Computed values

Formula, Space group, System, Functional, Result, measured
ZrB12, #225, -, DFT-r2SCAN, bulk elastic modulus 239 GPa, bulk modulus = 234 GPa (from elastic constants measured at low temperature)
MgZnSc6Ti8N16, #25, -, DFT-r2SCAN, cell volume per atom 10 Å^3/atom, -
Cs3TaTe4, #62, temperature: 300, Boltzmann equation in r2SCAN+rVV10, orientation-averaged phonon thermal conductivity at room temperature from r²SCAN Boltzmann transport calculations 0.16 W/(m K); smallest principal value of the lattice thermal conductivity tensor at room temperature from the Boltzmann transport equation with r²SCAN 0.15 W/(m K); κL anisotropy (max/min) at room temperature from the r²SCAN phonon BTE 1.19; mean relative phonon linewidth at room temperature (dispersion-corrected r2SCAN) 7.1 %; wave-like tunneling fraction of the lattice thermal conductivity at room temperature from r2SCAN with van der Waals corrections 62 %, -
Sn3GeS4, R3, -, r2SCANh, calculated minimum direct band gap 2.07 eV; calculated band gap including spin-orbit coupling 2.00 eV; D_calc 4.69 g/cm3; energy above the lowest-energy combination of other phases 37 meV/atom, "Ge0.25Sn0.75S (Pnma): smallest direct gap = 1.31 eV (nanostructure, diffuse reflectance), band gap = 1.27 eV (nanostructure, diffuse reflectance)"